crystal; symmetry; system; expt.; functional; remark; electron work function [eV]
LaPdSn2; Cmcm; (100) facet, 9.0 Å thick film; -; r2SCAN; -; 3.68
NbRu3TaTi; P4mm; (110) facet, 8.6 Å thick film; -; r2SCAN; -; 4.68
As2CoCr; Pmn21; (100) facet, 3.5 Å thick film; -; LDA; -; 5.26
S2SnZn; P63mc; ultrathin sheet, 4 ML; -; MS0; doubtful; 3.37
CGaTi3; P4/mbm; (100) facet, 11.6 Å thick film; -; r2SCAN; -; 2.60
Cd2Pr; -; (10-10) slab, thickness ≈ 9 Å, In substituted for the outermost Cd; -; PBEsol; -; 4.46
AgAu4Mn; P4/mmm; (110) facet, 9.5 Å thick film; -; HSEsol; not the ground state; 4.81
CuFe4Rh5; P4/mmm; (101) facet, 8.8 Å thick film; -; r2SCAN; -; 4.05
MnFeB3; Cmcm; (001) surface, 10.3 Å film; -; r2SCAN; -; 5.17
Zr5Cu2Al; I4/mmm; (100) surface, 6.4 Å film; -; HSEsol; -; 3.75
In2GaTe2Se; Imm2; (100) surface, 8.4 Å film; -; PBEsol; doubtful; 4.55
Ag2ScZn; P4mm; (110) facet, 9.4 Å thick film; -; HSE06; -; 3.86
Ni3Sb2Sn2; Cm; (010) facet, 6.0 Å thick film; -; PBEsol; -; 4.53
Ca4InPd; C2/c; (001) facet, 11.2 Å thick film; -; rev-vdW-DF2; -; 2.80
HfTiNbSn; -; (110) film, about 12 Å thick, with Al for the outermost Sn; -; r2SCAN; -; 4.39
Ca2N2S; C2/c; (010) facet, 5.8 Å thick film; -; PBEsol; -; 3.09
SnV2; I4/mmm; (101) facet, 12.1 Å thick film; -; LDA; -; 3.82
AuCa2Sr; Pnma; (010) facet, 9.9 Å thick film; -; PBEsol; -; 2.67
yttrium hexaboride; Pm-3m; (110) facet, 5.8 Å thick film; "YB6 (Pm-3m): work function 2.22 eV (extrapolated to 0 K; increases linearly with temperature, thermionic emission)"; r2SCAN; -; 5.16
tantalum(IV) selenide; Cmce; ultrathin sheet, 2 ML; TaSe2 (P63/mmc): work function 5.5 eV (film, 4 layers, in-situ ultraviolet photoemission); rVV10; -; 5.53
Zr2PtGe; -; (010) film, about 8 Å thick (on the ordered crystal's own axes), with Au for the outermost Pt; -; r2SCAN; -; 3.83
Ag4BaSb2; P42/mnm; (100) facet, 12.7 Å thick film; -; HSE06; -; 4.23
Cu4InMn; P63mc; (10-10) facet, 12.7 Å thick film; -; HSE12; -; 4.36
IrRh2Pt; P4/mmm; (110) surface, 3.8 Å film; -; LDA; -; 5.57
Sb5SeY6; C2/m; (010) facet, 6.4 Å thick film; -; PBEsol; -; 3.97
Ga2MgZn6; Immm; (010) facet, 11.1 Å thick film; -; PBEsol; -; 4.33
Ga2MnRh3; P-3m1; (11-20) facet, 8.5 Å thick film; -; HSEsol; -; 4.64
IrPt4Sc5; P4/mmm; (101) facet, 12.8 Å thick film; -; PBEsol; -; 3.73
NNb2Zr; P4/nmm; (100) facet, 4.9 Å thick film; -; HSE06; -; 3.32
CrSe6Ta2; C2/m; ultrathin sheet, 2 ML; -; LDA; -; 5.30
HfIr2Y; P4/mmm; (110) facet, 9.1 Å thick film; -; vdW-DF2; -; 4.21
MgTaRh2; P4/mmm; (110) surface, 8.6 Å film; -; PBEsol; -; 4.49